| Compound | Symmetry | System | experimental value | Theory | Energy of formation [eV/atom] |
|---|---|---|---|---|---|
| CsKTeI4 | Pmmm | - | - | r2SCAN | -1.05 |
| CoIrB2 | #26 | - | - | r2SCAN | -0.17 |
| SrGeIrO6 | P312 | - | - | r2SCAN | -1.72 |
| lanthanum cobaltate (LaCoO3) | #8 | - | LaCoO3 (R-3c): formation enthalpy = -1232 kJ/mol (powder, 298.15 K, acid solution calorimetry) | r²SCAN+U | -2.34 |
| CsKCa2F6 | R32 | - | - | r²SCAN0 | -3.78 |
| Co3InC | #221 | - | - | r2SCAN | 0.10 |
| ZrTa2O6 | #136 | - | - | r2SCAN | -3.07 |
| LiNiCo3S4 | #111 | - | - | r2SCAN | -0.55 |
| CeGa2 | P6/mmm | - | formation enthalpy = -213.3 kJ/mol, or -0.7369 eV/atom (high-temperature direct synthesis calorimetry) | r2SCAN | -0.72 |
| LiFe(SeO3)2 | #122 | - | - | r²SCAN+U | -1.39 |
| lithium zirconium oxide (Li2ZrO3) | #12 | - | Li2ZrO3 (C2/c): formation enthalpy = -1757.3 kJ/mol (298 K) | r2SCAN | -2.92 |
| Cs2PbFe(CN)6 | R-3 | no spin | - | r²SCAN+rVV10 | -0.15 |